Mo5Ti [P2/m, monoclinic] by DFT-PBE -> formation energy per atom -0.09 eV per atom
tetragonal PdF2 by PET-MAD-S 1.6 (machine-learned potential) -> formation energy per atom -1.24 eV per atom; vs lab value: formation enthalpy = -495 kJ/mol (at 298 K, by solution calorimetry)